Simulation summary

At the DFT-r2SCAN level, Mn5Ga2N (Cmmm) shows a computed band gap Eg of 0.00 eV. According to DFT-HSE06, TaS2Br2 (C2/m) has a computed band gap Eg of 2.44 eV. According to DD-RSH-CAM with spin-orbit coupling, vanadyl arsenate (VO(AsO4)) (P4/n) has a computed band gap Eg of 5.09 eV. According to DFT-r2SCAN, Hg3GeP2Se2 (P-4m2) has a computed band gap Eg of 0.00 eV. In the lab, InBO3 (R-3c) shows a band gap of 5.4 eV (powder). According to G0W0 with spin-orbit coupling, indium borate (InBO3) (C2/c) has a computed band gap Eg of 5.13 eV. At the DFT-HSE06 level, Ti2SiC (P63/mmc) shows a computed band gap Eg of 0.00 eV. According to DFT-HSE06, KBa4Sr3Bi3Te3 (R3) has a computed band gap Eg of 1.75 eV. At the DFT-HSE06 level, InAsS4 (I-4) shows a computed band gap Eg of 2.93 eV. According to r2SCAN+rVV10, Th2O3Te (P4/nmm) has a computed band gap Eg of 1.26 eV. At the r2SCANh level, ordered LiBa0.5Sr0.5Sb (P-3m1) shows a computed band gap Eg of 1.44 eV. At the DFT-r2SCAN level, TaW2Pd (P4/nmm) shows a computed band gap Eg of 0.00 eV. At the DFT-HSE06 level, gallium monoxide (GaO) (Pnnm) shows a computed band gap Eg of 3.03 eV.